{"formula": "Zn₂SeTe", "sg": "R3m, no. 160", "xc": "Stillinger-Weber (force field)", "volume [Å³ per atom]": 25.6}
{"formula": "CdSnSiGeO₇", "sg": "P1, no. 1", "xc": "r2SCAN meta-GGA", "volume [Å³ per atom]": 12.5}
{"formula": "HfVSSe3", "sg": "P3m1", "xc": "rev-vdW-DF2", "volume [Å³ per atom]": 21.7}
{"formula": "CuSe", "sg": "Fm-3m", "xc": "MACE-MPA-0 (machine-learned potential)", "volume [Å³ per atom]": 17.1, "expt.": "CuSe (P63/mmc): volume 19.31 Å³/atom (diffraction)"}